- KNaMg2F6 in Fm-3m: DFT-PBE volume 13 Å³/atom
- Tl5Tm2Bi3Te10 in R-3m: r²SCAN+rVV10 volume 34 Å³/atom
- KInO₂ in I4̄2d, no. 122: DFT-r2SCAN volume 18 Å³/atom
- W₉Ir₉B₂ in Imm2, no. 44: DFT-PBE volume 14 Å³/atom
- L21 Mn₂TiSi: DFT-r2SCAN volume 12 Å³/atom
- La₃FeN₅ in I4/mcm, no. 140: DFT-r2SCAN volume 15 Å³/atom
- Ag₂WS₄ in I4̄2m, no. 121: r²SCANh volume 26 Å³/atom
- Mn₂RhIr in P4/mmm, no. 123: DFT-PBE volume 13 Å³/atom
- Ru₂Ga₃ in I4/mmm, no. 139, spin-unpolarized: DFT-r2SCAN volume 14 Å³/atom
- Os₃Al₂Ge₃ in P1̄, no. 2: DFT-r2SCAN volume 15 Å³/atom
- Na₄NbO₄Cl in P1̄, no. 2: DFT-PBE volume 15 Å³/atom
- PbCo(SeO₃)₂ in P2₁, no. 4: r²SCAN+U volume 14 Å³/atom [measured: PbCo(SeO3)2 (Pnma): volume 13.92 Å³/atom (293 K, diffraction)]
- Ta₆RhSn in Pm3̄, no. 200: DFT-PBE volume 18 Å³/atom
- NiGa2S4 in P-3m1: DFT-PBE volume 22 Å³/atom
- Hf₃OsC₂ in P3̄m1, no. 164: DFT-r2SCAN volume 14 Å³/atom
- rhombohedral LaFeO₃ in R3̄c, no. 167: DFT-r2SCAN volume 12 Å³/atom [measured: LaFeO3 (Pnma): volume 12.14 Å³/atom (275 K, diffraction)]
- RaSrHfO₄ in C2/m, no. 12: DFT-r2SCAN volume 16 Å³/atom
- Sr2SnS4 in Pbam: DFT-r2SCAN volume 25 Å³/atom [measured: Sr2SnS4 (Ama2): volume 26.61 Å³/atom (diffraction)]
- Li₃PdNb₂O₄ in R3̄m, no. 166: DFT-r2SCAN volume 10 Å³/atom
- Na4VO4F in P21: DFT-r2SCAN volume 15 Å³/atom
- RbLaO₂ in R3̄m, no. 166: DFT-HSE06 volume 20 Å³/atom [measured: volume 19.82 Å³/atom (diffraction)]
- CsLuHfO₄ in P1̄, no. 2: DFT-r2SCAN volume 19 Å³/atom
- Ra₂PaTiO₆ in Fm3̄m, no. 225: DFT-r2SCAN volume 16 Å³/atom
- TlPdBr₃ in Pbam, no. 55: r²SCAN+rVV10 volume 27 Å³/atom